First-principles data

Crystal, Space group, System, Method, Remark, Result, lab value
Sc3AlB2N6, Cm, -, DFT (PBEsol), -, calculated energy gap 2.1 eV, -
NaNO₂, Imm2, "+1.6% uniaxial deformation along [001], cell otherwise fixed", MACE-MPA-0+D3(BJ) (machine-learned potential), without LO-TO splitting, top zone-centre optical mode 1321 1/cm, "unstrained NaNO2 (Imm2): highest zone-centre phonon = 1327 cm⁻¹ (powder, Raman)"
orthorhombic tridymite (SiO₂), C222₁, -2% equibiaxial strain in (001), HSE06 hybrid DFT, -, calculated energy gap 7.3 eV, "unstrained SiO2 (amorphous, fused silica): band gap = 9.0 eV (298 K)"
SiGe, Ama2, -, DFT (PBEsol), -, unit cell dimension a 3.921 Å; lattice parameter b 11.09 Å; c-axis lattice parameter 7.839 Å; mass per unit volume 3.926 g cm⁻³; average nearest-neighbor distance 2.378 Å, -
CoPt2NiSi4, Pm, -, revPBE, doubtful: it includes the strain energy of another functional's geometry, formation energy -0.6 eV atom⁻¹, -
PtPd2NiSi4, Pm, -, LAK, -, average DOS within approximately ±0.2 eV of the Fermi level 0.257 states/eV per atom, -
Ti₂ZrHfO₈, P-4m2, -1.6% equibiaxial strain in (110), HSEsol, -, calculated minimum vertical band gap 3.785 eV, -
PbTiO3, Pm-3m, on the lattice of PbZrO3, DFT (PBE), doubtful, conduction-band effective mass 0.79 m_e, -
Hg₄S₃Se, P3m1, -, SevenNet-l3i5 (machine-learned potential), -, volume per atom 28 A^3/atom, -
trigonal Te, P3₁21, -, PET-OMat-S (machine-learned potential), doubtful: it relaxed to a cell whose proportions differ from the given one's by over 8%, volume per atom 35 A^3/atom, volume = 33.99 Å³/atom (diffraction)
Cr5Te8, P-3m1, at 2 GPa, DFT (PBE), -, volume per atom 24 A^3/atom, -
Li3In, Fm-3m, -, DFT (PBEsol), doubtful, average nearest-neighbor distance 2.844 Å; unit cell dimension a 6.569 Å; average distance from the In site to its 8 nearest neighbors 2.844 Å, -
NbTa₂P₃, P-3m1, -, DFT (PBEsol), -, volume per atom 16 A^3/atom, -
CaMg₂AsBi, P3m1, -, DFT (PBEsol), -, hole effective mass mh* harmonically averaged over directions 0.175 m_e; G_VRH 29.05 GPa; Hill Young's modulus EH 71.61 GPa; elastic stiffness c11 84.42 GPa; elastic stiffness c12 31.66 GPa, -
NiB₂C₂, Pnnm, -, DFT (PBE), -, magnetic moment per atom 0.0 Bohr magnetons per atom, -
Sn₂PbBaO₆, Amm2, -0.5% equibiaxial strain in (001), PBE+D3(BJ), -, calculated energy gap 1.2 eV, -
Zn₆MgO₇, C2/m, -1.2% uniaxial strain parallel to [010], DFT (PBEsol), doubtful, hole effective mass mh* harmonically averaged over directions 0.865 m_e, -
Zr₃HfSe₈, P-43m, -, DFT (PBE), doubtful: it includes the strain energy of another functional's geometry, formation energy -1.1 eV atom⁻¹, -
MgW, Cmmm, -0.75% biaxial strain in the (001) plane, DFT (PBEsol), -, largest Mg–ligand distance in the first coordination shell 3.319 Å; lattice strain perpendicular to the (001) planes 0.330 %, -
Ru₂PbSrO₆, Imm2, -, DFT (PBEsol), -, average DOS within approximately ±0.4 eV of the Fermi level 0.578 states/eV per atom; electron spin polarization in an energy window around EF -23.52 %; largest on-site spin moment 1.145 Bohr magnetons, -
TiSnSi₂O₈, I-4m2, -, DFT (PBE), doubtful: it includes the strain energy of another functional's geometry, formation energy -2.4 eV atom⁻¹, -
SnPb7S2Se6, Pm, -, rSCAN, -, calculated minimum vertical band gap 0.431 eV, -
Sn₆EuNa₃K, P6₃/mmc, -, PBE+U, -, volume per atom 32 A^3/atom, -
NbTl₃S₂Se₂, Fmm2, -, HSE06@PBE, -, calculated energy gap 2.4 eV, -